| Crystal | Symmetry | System | Functional | Remark | Result | expt. |
|---|---|---|---|---|---|---|
| Ti3Ta2Ge3 | P63/mcm | neutral C interstitial, 32-atom cell | DFT-LDA | - | electronic DOS in a window of about ±0.4 eV centered on the Fermi energy 0.610 states/eV per atom | - |
| MgTi2Nb(110) surface | P4/mmm | 11.7 Å thin film | optB88-vdW | - | electronic DOS in a window of about ±0.2 eV centered on the Fermi energy 1.384 states/eV per atom | - |
| Ti3InAl4N8 | P3m1 | - | mBEEF | - | electronic DOS in a window of about ±0.4 eV centered on the Fermi energy 0.253 states/eV per atom; spin polarization around the Fermi energy 61.91 %; maximum local spin moment 0.690 Bohr magnetons | - |
| HgGa4Sb4Te(11-20) surface | R3m | 4.4 Å thin film | r²SCAN | - | electron affinity χ 3.9 eV | - |
| γ′-Fe3NiN | - | - | GGA-PBEsol | - | net magnetic moment μ 1.5 Bohr magnetons per atom | saturation moment per atom = 1.43 μB (powder) |
| TiCo3Al2(110) surface | P4/mmm | 8.2 Å thin film | GGA-PBEsol | - | electronic DOS in a window of about ±0.2 eV centered on the Fermi energy 0.596 states/eV per atom; maximum local spin moment 0.000 Bohr magnetons | - |
| Sr2Pt3AgSn4 | P-4m2 | Ag_{Pt}× (4-fold site), 30-atom supercell, elemental reference states | r²SCAN | - | defect formation energy 0.9 eV | - |
| ordered In0.25Al0.75Te | P6_3mc | As_{Te} (site 1 of 4), 1/24 substitution | r²SCAN+D4 | doubtful: it includes the strain energy of another functional's geometry | substitution energy 0.9 eV | - |